DFT results

We ran DFT (r2SCAN) on the (041) surface of Pd5Al3 (space group Pbam) and found that its surface energy γ is 1.53 J/m^2.
When Zn2TeSe (space group P-4m2) is calculated with hybrid DFT (HSE06), the calculated direct gap E_g^dir is 1.99 eV and the calculated band gap in the presence of spin-orbit coupling is 1.73 eV. Experiment gives ZnSe0.5Te0.5 (alloy, F-43m) a band gap of 2.12 eV and a band gap of 2.3 eV.
When Cs4Si4Te3Se7 (space group Cc) is calculated with r²SCAN+rVV10, the phononic thermal conductivity κ_ph parallel to the crystallographic a axis at 300 K from the BTE at the r2SCAN level is 0.26 W/(m K), the lattice thermal conductivity along the b axis at 300 K (BTE, r2SCAN) is 0.23 W/(m K), the phonon thermal conductivity along the c axis at 300 K from r2SCAN Boltzmann transport calculations is 0.26 W/(m K), the phonon mean free path at 50% cumulative lattice thermal conductivity at 300 K (BTE, r2SCAN) is 11.5 nm, the lattice contribution to the thermal conductivity at 300 K (directional average, single isotope per element, r2SCAN + BTE) is 0.24 W/(m K) and the r2SCAN BTE 4ph share of heat-carrying phonon scattering at T = 300 K is 16.3 %.
We ran hybrid DFT (HSE06) on Ge2ON2 (space group Imm2) and found that its volume per atom is 13.9 Å³/atom. In the lab, Ge2ON2 (Cmc21) shows a volume of 13.68 Å³/atom (diffraction).
We ran r²SCAN0 on Na14Ho13F53 (space group P1) (remark: 4f levels left out) and found that its calculated direct gap E_g^dir is 10.07 eV.
When Cu6HfTaTe7I (space group Cm) is calculated with AMSET without the carriers' screening of phonons (r²SCAN's bands fitted to HSE06's, with spin-orbit coupling), the electron mobility at 300 K (AMSET) is 62 cm²/(V s), the n-type PF_max at 300 K calculated with AMSET is 14.5 μW/(cm K²), the AMSET thermopower at n = 10¹⁹ cm⁻³ and T = 300 K is -391 μV K⁻¹, the ZT at optimal n-type doping (T = 300 K, assumed κ_L) is 0.36, the electron mobility μ_e at 300 K along the second-highest-mobility axis (AMSET) is 89 cm²/(V s) and the polar optical phonon scattering rate of electrons in the pure crystal at 300 K is 15.7 per ps.
When MgTa2N4 (space group Cmcm) is calculated with HSE06, with r²SCAN's spin-orbit correction, the calculated absorber energy bandgap (E_g) in the photodiode is 1.32 eV.
When PbBi2S4 (space group R-3m) (wavelength: 800, thickness: 800, diameter: 10, bias: 2.8, gap: HSE06, bands: hse06) is calculated with AMSET (on HSE06's bands), the electron mobility in the photodiode is 130.5 cm²/(V s) and the photodiode hole mobility μ_h is 39.2 cm²/(V s).